Within PBEsol, the point defect Sb(Si) in La₂SiO₅ [P2₁/c] (1 out of 4) is found to have a lattice parameter a of 9.299 Å, a length of lattice vector b of 7.703 Å, a c-axis lattice parameter of 6.964 Å, a mean distance between the dopant and its 4 nearest neighbours of 1.971 Å and a volumetric strain based on volume per atom of 3.009 %.
The (100) surface of TaVN [P4/nmm] (6.1 Å film) was studied in PBEsol, where its work function equals 3.94 eV.
Within LDA, AgSO3F [C2/m] is found to have an electron effective mass m* of 0.55 m0.
CaMg₇O₂F₁₂ [Pm] was studied in PBEsol, where its average volume per atom equals 10.9 Å^3/atom.
Within rev-vdW-DF2, BN [P-6m2] is found to have a theoretical band gap E_g of 4.29 eV. As measured, it has an optical gap of 6.04 eV (deep-UV cryogenic micro-photoluminescence of the exciton).
The neutral point defect v(Al) in aluminum gallium oxide AlGaO₃ [R3c] (simulation box of 40 atoms) was studied in LDA, where its cell spin magnetic moment equals 3 μ_B and its largest atomic spin magnetic moment equals 0.321 μ_B.
AlIn₃Ga₂Se₄S₂ [Cm] was studied in PBE+D3(BJ), where its density equals 4.756 g cm⁻³, its average nearest-neighbor distance equals 2.476 Å, its lattice parameter a equals 19.73 Å, its length of lattice vector b equals 3.822 Å, its c-axis lattice parameter equals 9.289 Å and its lattice parameter β (conventional cell) equals 117.4 °.
A (100)-oriented surface of rhenium cobalt boride ReCoB [Pnma] (11.1 Å thick) was studied in PBEsol, where its average nearest-neighbor distance equals 2.128 Å, its distance between the top and bottom atomic planes of the slab equals 10.46 Å and its shortest interatomic distance equals 1.974 Å.
the Mo-W-Sn compound Mo₂WSn₆ [C222] was studied in PBE, where its isotropic aggregate V_S equals 2.635 km s⁻¹ and its elastic Debye temperature θ_D equals 321.9 K.
Within r2SCAN, the (110) surface of CdO [F-43m] (7.2 Å film) is found to have an average nearest-neighbor distance of 2.137 Å, a distance between the top and bottom atomic planes of the slab of 5.445 Å and a shortest interatomic distance of 2.091 Å.
the chromium iron boride CrFeB₄ [P-6m2] was studied in WC, where its DOS near E_F (about ±0.4 eV) equals 0.467 states/eV per atom.
Within revPBE, a neutral Hf vacancy in Cs2HfI6 [Fm-3m] (36-atom cell, from the pure elements) (remark: doubtful: it includes the strain energy of another functional's geometry) is found to have a formation energy E_f of 7.52 eV.
The point defect Mn(Sc) (site 1 of 3) in scandium aluminum nitride Sc₅AlN₆ [C2/m] (1 out of 15) was studied in LDA (remark: doubtful), where its ΔE_sub equals 3.82 eV.
The point defect C(N) (next to 4 Ge) in ordered Sn₀.₅Ge₂.₅N₄ [R-3m] (1 out of 16) was studied in SevenNet-0 (machine-learned potential), where its ΔE_sub equals 1.91 eV.
Within LDA+U, a neutral Ni vacancy in a sheet of NiGa2S4 (28-atom cell) is found to have a cell spin magnetic moment of 4.08 μ_B and a largest atomic spin magnetic moment of 1.364 μ_B.
Within LDA, a 2D slab of Sn₂SSe₂Te [Pm] (number of layers: 2) (remark: doubtful) is found to have a work function of 5.73 eV.
Within PBEsol, a 2D slab of Sb₂SeTe₂ (remark: doubtful) is found to have an electron affinity of 4.33 eV.
Within r²SCAN+D3(BJ), O substituting for F (1-fold site) in SnF4 [I4/mmm] (under +0.8% of biaxial strain in the (001) plane, 25% O) is found to have a cell spin magnetic moment of 1 μ_B.
Within PBEsol, PbAs2O6 [P-31m] is found to have a theoretical band gap E_g of 2.09 eV.
A (001)-oriented surface of potassium iron selenide KFeSe₂ [C2/c] (5.2 Å thick) was studied in PBE (remark: not the ground state), where its average nearest-neighbor distance equals 2.539 Å, its distance between the top and bottom atomic planes of the slab equals 3.902 Å and its shortest interatomic distance equals 2.201 Å.
The point defect In(Pb) in PbSi₂N₄ [I-42d] (1 out of 4) was studied in LAK (remark: doubtful), where its cell spin magnetic moment equals 0.001 μ_B and its largest atomic spin magnetic moment equals 0.000 μ_B.
Within PBEsol, ordered Sn₀.₂₅Ge₀.₇₅ [P6₃mc] is found to have a DOS near E_F (about ±0.4 eV) of 0.106 states/eV per atom.
Within PBE, a (111)-oriented surface of face-centered cubic Pt (15.9 Å thick) is found to have a theoretical band gap E_g of 0.00 eV. In the lab, bulk Pt (Fm-3m) shows a band gap of 0 eV (a metal, no gap).
A (110)-oriented surface of zincblende AlSb (13.2 Å thick) was studied in PBEsol+D3 (remark: doubtful: it includes the strain energy of another functional's geometry), where its surface energy σ equals 0.77 J m⁻².